Crystal & Space group & Case & observed & Theory & Remark & Result \\
\hline
Co1 Ni1 Pd2 Sb8 & P-1, No. 2 & -0.75% biaxial strain in the (001) plane & - & DFT (r2SCAN) & - & cell parameter a 6.299 Å; lattice parameter b 6.356 Å; c lattice constant 6.440 Å; density 8.404 g/cc; mean nearest-neighbor separation 2.558 Å; minimum first-shell coordination distance d_min of Sb 2.507 Å \\
Y2HfZrZn12 & P-6m2 & - & - & rSCAN & - & N(E) within ~0.4 eV of EF 0.410 states/eV per atom \\
Au3Cu & Pm-3m & +2% biaxial strain in the (110) plane, other dimensions held & - & DFT (r2SCAN) & doubtful & N(E) within ~0.2 eV of EF 0.324 states/eV per atom; Fermi velocity averaged over the Fermi surface 9.184 10⁵ m/s \\
SrCaCu2As2 & P-3m1 & - & - & PET-OMAD-S (machine-learned potential) & - & Hill-averaged shear modulus GH 43.90 GPa; E_VRH 106.9 GPa; elastic stiffness constant C11 153.8 GPa; elastic stiffness constant C12 40.25 GPa; elastic stiffness constant C13 32.00 GPa; elastic stiffness constant C33 80.11 GPa \\
Be2 Cd1 S3 & Cc, No. 9 & on the lattice of MgBe2S3 & - & LC-ωPBE & - & calculated energy gap 8.7 eV \\
MnV5B8 & C2 & -0.5% biaxial strain in the (100) plane & - & DFT (PBEsol) & - & magnetization M 0.1 μ_B/atom \\
Cs3PoF & Pm-3m & - & - & DFT (LDA) & - & bulk modulus B 26 GPa \\
Mn2 O6 Ti1 Zn1 & R3, No. 146 & - & - & r²SCAN+rVV10 & - & average volume per atom 10 Å3/atom \\
Mo1 N2 Zn1 & P63mc, No. 186 & - & - & DFT (r2SCAN) & - & lowest photon energy hν with α ≥ 10 μm⁻¹ 1.920 eV; reflectance at 589 nm 43.98 %; refractive index at 589 nm 4.613; imaginary part of the refractive index at 589 nm 1.197; refractive index at 193 nm 2.301; imaginary part of the refractive index at 193 nm 2.455 \\
C2H2N6O4 & P21/c, No. 14 & at 3 GPa & - & r²SCAN+D3(BJ) & - & longest C–neighbour distance in the first coordination sphere 1.434 Å; dilatation ΔV/V -11.82 % \\
Co4PdMn & Cm & - & - & MACE-MPA-0 (machine-learned potential) & - & Hill-averaged shear modulus GH 76.38 GPa; E_VRH 194.7 GPa; Poisson's ratio from the Hill-averaged bulk and shear moduli 0.275; isotropic aggregate VP 5.212 km/s; polycrystalline transverse sound velocity 2.905 km/s; Debye temperature derived from elastic moduli 419.0 K \\
M-carbon (C) & C2/m & - & C (Fd-3m): smallest direct gap 7.3 eV (ultraviolet reflectance with Kramers-Kronig analysis) & SCAN+rVV10 & - & calculated smallest valence-to-conduction band gap at the same k-point 4.775 eV \\
MgCd2Zn2O5 & I-4m2 & +1.6% biaxial strain in the (001) plane & - & SCAN+rVV10 & - & total energy per atom referenced to zero strain 1.640 meV atom⁻¹; average in-plane stress (tensile positive) 1.155 GPa \\
O8 Pb1 Rb2 Se2 & R-3m, No. 166 & - & - & SevenNet-l3i5 (machine-learned potential) & - & elastic stiffness constant C44 14.34 GPa; Poisson's ratio from the Hill-averaged bulk and shear moduli 0.321; isotropic aggregate VP 3.219 km/s; polycrystalline transverse sound velocity 1.652 km/s; Debye temperature derived from elastic moduli 212.7 K \\
Ag4 Cu5 & I4/mmm, No. 139 & - & - & MACE-MPA-0 (machine-learned potential) & - & elastic stiffness constant C44 55.15 GPa; Poisson's ratio from the Hill-averaged bulk and shear moduli 0.376; isotropic aggregate VP 3.781 km/s; polycrystalline transverse sound velocity 1.684 km/s; Debye temperature derived from elastic moduli 230.7 K \\
SnMo3S7Te & P3m1 & +3% shear strain between [1-100] and [0001] & - & rev-vdW-DF2 & - & total energy per atom referenced to zero strain 0.327 meV atom⁻¹; shear stress 0.245 GPa \\
Co1 Fe14 Mn1 & Cmmm, No. 65 & -0.5% uniaxial strain along [100] & - & DFT (PBEsol) & - & cell parameter a 5.547 Å; lattice parameter b 7.901 Å; c lattice constant 7.894 Å; density 8.598 g/cc; mean nearest-neighbor separation 2.408 Å; minimum first-shell coordination distance d_min of Mn 2.402 Å \\
Cl6 Pt1 Sr1 & R-3m, No. 166 & on the lattice of SrPtBr6 & - & DFT (r2SCAN) & - & calculated energy gap 2.2 eV \\
Au1 F6 Rb1 & R-3, No. 148 & - & - & hybrid DFT (HSE06) & doubtful: two programs disagree under PBEsol & mean nearest-neighbor separation 2.046 Å \\
S2 Sc3 & R-3m, No. 166 & -3% biaxial strain in the (10-10) plane & - & DFT (r2SCAN) & - & average volume per atom 19 Å3/atom \\
Mg2 Ni1 Sr1 & Cmcm, No. 63 & - & - & DFT (r2SCAN) & - & average volume per atom 24 Å3/atom \\
Ba1 I1 O6 Y1 & P312, No. 149 & - & - & DFT (PBEsol) & - & enthalpy of formation -2.1 eV/atom \\
As1 K1 Sr1 & P4/nmm, No. 129 & on the lattice of KSrSb & - & LAK & - & reciprocal of the direction-averaged inverse hole effective mass 1.243 m₀; median of the energy distribution of optical transitions 3.388 eV \\
neptunium tetrabromide & I41/amd, No. 141 & +1.5% biaxial strain in the (100) plane & - & hybrid DFT (HSE06) & - & highest spin moment of any atom 3.187 μ_B \\
Ac2 I2 Si1 & P-3m1, No. 164 & - & - & rev-vdW-DF2 & - & enthalpy of formation -1.3 eV/atom \\
La1 O2 Te1 Y1 & I4mm, No. 107 & -2.4% biaxial strain in the (001) plane & - & DFT (PBEsol) & - & reciprocal of the direction-averaged inverse hole effective mass 0.429 m₀; total energy per atom referenced to zero strain 14.02 meV atom⁻¹; average in-plane stress (tensile positive) -4.811 GPa \\
Al7 P6 Sb1 & Cm, No. 8 & - & - & DFT (r2SCAN) & doubtful & effective mass of electrons 0.33 m₀ \\
B2 iron monosilicide & - & +1.5% biaxial strain in the (111) plane, other dimensions held & - & DFT (LDA) & - & total energy per atom referenced to zero strain 7.405 meV atom⁻¹; average in-plane stress (tensile positive) 8.533 GPa \\
Bi2 Se6 Sr3 & R-3m, No. 166 & -2.4% uniaxial strain along [1-100] & - & rev-vdW-DF2 & - & average volume per atom 30 Å3/atom \\
Al1 As1 In1 Sb1 & P3m1, No. 156 & - & - & SevenNet-0 (machine-learned potential) & - & bulk modulus B 48 GPa \\
Hf1 S1 Se5 Ti2 & P3m1, No. 156 & - & - & r²SCAN+rVV10 & - & N(E) within ~0.2 eV of EF 0.154 states/eV per atom \\
As1 La1 Pd2 Sb1 & P4/nmm, No. 129 & - & - & DFT (PBEsol) & - & average volume per atom 21 Å3/atom \\